crystal & space group & case & functional & remark & calculated band-gap energy [eV] & measured \\
\hline
orthorhombic Nb$_2$Ti$_3$N$_5$ & Immm & - & LDA & - & 0.00 & - \\
trigonal Cd$_2$ZnSeTe$_2$ & P3m1 & (10$\bar{1}$0) biaxial strain, ε = +0.8% & PBEsol & doubtful: the gap is so narrow that the bands may be crossed or inverted & 0.04 & - \\
tetragonal TiTaAgCu$_2$ & I4mm & - & LDA & - & 0.00 & - \\
tetragonal Pb$_2$HfSnO$_6$ & P4/m & - & mBJ & - & 3.42 & - \\
cubic CdF$_2$ & - & - & GW (G0W0 from PBE) & - & 5.33 & band gap = 8.0 eV (approximate) \\
tetragonal FePd$_2$PtNi$_4$ & P4mm & +2.25% [001] uniaxial strain & r2SCAN & - & 0.00 & - \\
zinc-blende InP & F-43m & -4.5% biaxial strain in the (001) plane, other dimensions held & GW (G0W0 from PBE) & - & 1.43 & unstrained InP (F-43m): band gap = 1.35 eV (300 K) \\
trigonal HfSiC$_2$ & P3m1 & - & PBE & - & 1.19 & - \\
monoclinic SbBr$_3$ & C2/m & -1.6% [100] uniaxial strain & HSE06@PBE & - & 2.85 & - \\
wurtzite BN & - & -1.6% [11$\bar{2}$0] uniaxial strain & GFN1-xTB (tight binding) & - & 9.53 & unstrained BN (hexagonal, P63/mmc): band gap = 6.4 eV (approximate) \\
orthorhombic Pd$_3$Nb$_2$S$_8$ & Pbam & (001) biaxial strain, ε = -0.75% & r2SCANh & - & 1.36 & - \\
Y6NiI10 & P-1 & - & r2SCAN & - & 0.52 & - \\
monoclinic Ga$_3$P$_2$As & Cc & (001) biaxial strain, ε = -2% & GLLB-SC & - & 2.14 & - \\
BaSrTi2O6 & Cm & -2% biaxial strain in the (001) plane & PBE & - & 1.92 & Ba0.5Sr0.5TiO3 (alloy, Pm-3m): optical gap = 3.96 eV (film) \\
tetragonal LaBiAl$_2$O$_6$ & I$\bar{4}$2m & +1.5% uniaxial deformation along [100], cell otherwise fixed & r2SCAN & - & 3.02 & - \\
monoclinic CdMg$_3$O$_4$ & Cm & +3.6% [010]/[001] shear strain & PBE0@PBE & - & 3.94 & - \\
tetragonal CaSnO$_2$S & P4/mmm & in the unit cell of CaTiO$_2$S & revPBE & - & 0.45 & - \\
cubic spinel Ge$_3$N$_4$ & - & - & HSE06 & - & 3.46 & - \\
Mn2AsCl & P4mm & - & PBEsol+SOC & - & 0.00 & - \\
hexagonal SiC & P6$_3$mc & +1% biaxial (0001) strain at constant perpendicular cell length & PBEsol & - & 1.83 & unstrained SiC (phase not stated): band gap = 2.86 eV (298 K, one of two polymorphs) \\
triclinic MgTiS$_3$ & P1 & - & GLLB-SC & - & 0.83 & - \\
monoclinic TaNbO$_5$ & P2$_1$/m & - & optB86b-vdW+U & - & 1.95 & - \\
TlBiSSe & C2/m & - & HSE06 & - & 0.80 & TlBiSSe (trigonal layered, hexagonal setting, S/Se disordered, R-3m): band gap = 0.03 eV (2 K, infrared magneto-transmission) \\
trigonal EuCd$_2$Sb$_2$ & P$\bar{3}$m1 & under an applied pressure of 6 GPa & RPBE & - & 0.00 & EuCd2Sb2 (P-3m1) at ambient pressure: band gap = 0.52 eV (4 K, infrared transmission edge) \\
monoclinic GaAl$_6$SbAs$_6$ & Cm & - & PBEsol+SOC & - & 0.95 & - \\
orthorhombic In$_2$AlAsSb$_2$ & Imm2 & - & revTPSS & - & 0.19 & - \\
trigonal ScGa$_5$N$_6$ & P3m1 & - & PBE & - & 1.86 & - \\
orthorhombic La$_3$Fe$_2$AlO$_9$ & Cmmm & - & r2SCAN & - & 0.00 & - \\
trigonal Li$_2$MnF$_6$ & P$\bar{3}$m1 & - & HSE03 & - & 4.62 & - \\
TaWRu3Co3 & P4mm & - & optB88-vdW & - & 0.00 & - \\
cubic Si$_4$Ge$_3$C & P$\bar{4}$3m & (111) biaxial strain, ε = +3% & r2SCAN & - & 0.00 & - \\
NbSe$_2$ & - & two-dimensional crystal, uniaxially strained in-plane by +2.4%, normal to a shortest lattice vector & rSCAN & - & 0.00 & - \\